Crystal, Space group, expt., Functional, Result
W, Im-3m, "a = 3.155 Å (bcc), density = 19.35 g/cm³ (cubic, 293 K)", PBEsol, cell parameter a 3.154 angstrom; density ρ 19.47 g/cm3; average nearest-neighbor distance 2.731 angstrom; average distance from W to its 8 nearest neighbors 2.731 angstrom
antifluorite rubidium selenide, -, "a = 8.019 Å (diffraction), density = 3.22 g/cm³", PBEsol, cell parameter a 7.948 angstrom; density ρ 3.306 g/cm3; average nearest-neighbor distance 3.442 angstrom; smallest first-neighbour distance of rubidium 3.442 angstrom; first-shell Rb bond distance (max.) 3.442 angstrom